Computed values

[r2SCAN] ZnCuF4 (space group I4/mcm): largest single-site spin moment (m_max) = 0.771 Bohr magnetons
[PBEsol] B2 TiRu (space group Pm-3m, #221), substitutional W impurity at the Ti site (W_Ti), 1 of 16 replaced: density of electronic states g(E) within roughly 0.4 eV on either side of the Fermi level = 0.375 states/eV per atom
[PBE] zinc-blende NbN (space group F-43m), (110) surface, 6.7 Å film: ⟨d_NN⟩ = 1.998 angstrom, distance between the top and bottom atomic planes of the slab = 5.284 angstrom, shortest interatomic distance = 1.944 angstrom
[PBE] zinc-blende GaAs (space group F-43m): V/N = 23.7 Å³ per atom; vs experiment: volume 22.59 Å³/atom (diffraction)
[PBE] BaSrZr₂O₆ (space group I-42m, #121): electron effective mass m* = 0.70 m_0
[PW91] B2 NiAl (space group Pm-3m, #221), (110) surface, t_film = 10.1 Å (remark: doubtful: it includes the strain energy of another functional's geometry): surface energy σ = 1.48 J m-2
[PBE] InGaN2 (space group Cm) (remark: doubtful: it includes the strain energy of another functional's geometry): formation energy referenced to the P63mc phases of InN and GaN = 18.76 meV per atom
[PBEsol] CrSn₂, (0001) thin film, approx. thickness 10 Å, W instead of the outermost Cr: magnetic moment = 0.49 μB/atom
[PBEsol] WC-type TaC, (11-20) surface, t_film = 10.6 Å: surface energy σ = 2.87 J m-2; vs experiment: TaC (phase not stated): mean surface energy 1.29 J/m² (1373 K)
[PW91] CuPt-ordered Ga₂PAs, (11-20) surface, t_film = 7.8 Å: ionisation energy = 5.12 eV
[HSE06@PBE] Ga₅AsSb₄ (space group I-4, #82), (100) surface, t_film = 19.0 Å: computed E_g = 1.12 eV; vs experiment: bulk GaAs0.2Sb0.8 (alloy, F-43m): band gap 0.68 eV (polycrystal, 300 K, optical)
[PBE+D3(BJ)] GeAsSe (space group Pnna, #52), ultrathin sheet, 2 monolayers: ionisation energy = 5.57 eV
[r2SCAN] GeSi₃ (space group Cm, #8): VRH shear modulus G = 66.30 GPa, E_Hill = 160.0 GPa, Poisson's ratio (Hill) = 0.207, longitudinal sound velocity v_l (polycrystalline) = 7.554 km/s, polycrystalline transverse sound velocity = 4.593 km/s, Debye temperature from elastic constants = 550.0 K
[PBEsol] KZnLaH6 (space group P3m1), neutral Zn vacancy, 54-atom cell: average outward breathing displacement of the defect's nearest neighbours = 0.207 angstrom, max. displacement of host atoms = 0.313 angstrom
[r2SCAN] CuPt-ordered GaAlAs2 (space group R3m), (11-20) surface, 4.0 Å film: computed E_g = 2.08 eV
[PET-MAD-S 1.6 (machine-learned potential)] scheelite-type YVO₄, (001) surface, t_film = 8.5 Å: surface energy σ = 0.83 J m-2
[PBEsol] K₄ZnP₂ (space group R-3m, #166), substitutional Si impurity at the P site (Si_P), 1 of 8 replaced (remark: doubtful): total magnetic moment per cell = 1 Bohr magnetons
[PBEsol+D3] KO₃Br (space group R3m, #160), (11-20) surface, t_film = 11.8 Å (remark: doubtful: it includes the strain energy of another functional's geometry): surface energy σ = 0.37 J m-2
[vdW-DF] Ru, (0001) thin film, approx. thickness 8 Å, Co instead of the outermost Ru: magnetic moment = 0.78 μB/atom
[PBE+D3(BJ)] HfZrTi₂Se₈ (space group P2/m, #10): formation energy = -1.21 eV per atom
[PBE] Pt₂Si₃ (space group P6₃/mmc, #194), (0001) surface, t_film = 12.1 Å: WF = 4.34 eV
[r2SCAN+rVV10] CdPbO₂ (space group P4mm, #99): lattice parameter a = 4.210 angstrom, c = 11.87 angstrom, theoretical density = 8.323 g/cm³, ⟨d_NN⟩ = 2.269 angstrom, Cd–neighbour distance averaged over the 4 closest atoms = 2.193 angstrom
[PBEsol] WMoGeSi₃ (space group P4mm, #99), (110) surface, t_film = 4.6 Å: surface energy σ = 2.30 J m-2
[HSE06@PBE] MgPbS₂ (space group Pmmn, #59), (010) surface, t_film = 11.4 Å: computed lowest direct band-gap energy E_dir = 2.541 eV